Computed values

Al2PAs [P-4m2]
functional: GFN1-xTB (tight binding)
volume per atom: 21.5 A^3/atom

zinc-blende gallium phosphide [F-43m]
functional: r²SCAN
volume per atom: 20.3 A^3/atom
observed: volume = 20.24 Å³/atom (diffraction)

CdZnSe2 [P-4m2]
functional: PBEsol
volume per atom: 25.6 A^3/atom

Ga6As4BiSb [P-4m2], 1 + 1 superlattice
functional: PBEsol
volume per atom: 25.5 A^3/atom